Calculated properties

compound	symmetry	system	method	remark	result	measured
monoclinic Sr₂MgB₂Se₆	C2/m	-	GGA-PBEsol	without LO-TO splitting	top optical phonon 755 cm-1	-
tetragonal Nb₃ZrO₈	I4̄2m	+1.5% (110) biaxial strain	GGA-PBE	doubtful: the cells may differ in a second way, such as a distortion that only some of them made, so their differences needn't come from the stated change	density of states within about 0.4 eV of the Fermi level 0.641 states/eV per atom	-
L12 triiron aluminide	-	FM state	GGA-PBEsol	-	energy of formation -0.18 eV/atom	Fe3Al (Fm-3m): formation enthalpy = -78 kJ/mol (assessed experimental data)
beta-magnesium hydride	Pa3̄	-	GGA-PBE	-	energy relative to the rutile structure 25.41 meV/atom	-